{"compound": "Mg2Cu3S4Te", "space_group": "R3m, #160", "system": "+1.5% uniaxial strain along [0001]", "method": "PBEsol", "calculated energy gap [eV]": 0.0}
{"compound": "magnesium mercury nitride (Mg2HgN2)", "space_group": "C2/m, #12", "method": "HSE06", "calculated energy gap [eV]": 2.1}
{"compound": "chalcopyrite-type zinc germanium phosphide", "system": "-0.5% biaxial strain in the (001) plane", "observed": "unstrained ZnGeP2 (I-42d): band gap = 2.05 eV (experimental pseudodirect gap quoted from Landolt-Börnstein)", "method": "DD-RSH-CAM", "calculated energy gap [eV]": 1.9}
{"compound": "MgPbSSe", "space_group": "C2/m, #12", "method": "HSE06", "calculated energy gap [eV]": 1.5}
{"compound": "Hg4Te3S", "space_group": "P-43m", "method": "M06-SX", "calculated energy gap [eV]": 0.2}
{"compound": "wurtzite beryllium oxide", "observed": "band gap = 10.63 eV (wurtzite, 77 K, direct)", "method": "r2SCAN+D3(BJ)", "calculated energy gap [eV]": 8.6}
{"compound": "ScPO3", "space_group": "R3m, #160", "method": "PBEsol", "remark": "doubtful: two programs disagree under PBEsol", "calculated energy gap [eV]": 3.7}
{"compound": "cesium potassium indium oxide (CsKIn2O2)", "space_group": "Cm, #8", "system": "+2.4% shear strain between [001] and [010]", "method": "HSE06", "calculated energy gap [eV]": 1.2}
{"compound": "Ge5Sb3", "space_group": "Pm-3m, #221", "method": "AM05", "calculated energy gap [eV]": 0.0}
{"compound": "intermetallic Mn2CrSn", "space_group": "F-43m, #216", "method": "HSE03", "calculated energy gap [eV]": 0.0}
{"compound": "Sc6Sn2SiTe3", "space_group": "C2/m, #12", "method": "vdW-DF3-opt2", "calculated energy gap [eV]": 0.0}
{"compound": "Al3PSb2", "space_group": "I-4m2, #119", "system": "at 3 GPa", "method": "AM05", "calculated energy gap [eV]": 0.8}
{"compound": "intermetallic BaLaAu2Sn2", "space_group": "P-3m1, #164", "system": "+1% uniaxial strain along [0001]", "method": "r2SCAN", "calculated energy gap [eV]": 0.0}
{"compound": "intermetallic MgLa2Zn", "space_group": "P4/mmm, #123", "method": "LDA", "calculated energy gap [eV]": 0.0}
{"compound": "magnesium cadmium oxide (Mg3CdO4)", "space_group": "Imm2, #44", "system": "on the lattice of Mg3ZnO4", "method": "HSE06", "calculated energy gap [eV]": 3.6}
{"compound": "Cd3Zn2Se3STe", "space_group": "Cm, #8", "method": "r2SCAN+SOC", "calculated energy gap [eV]": 0.8}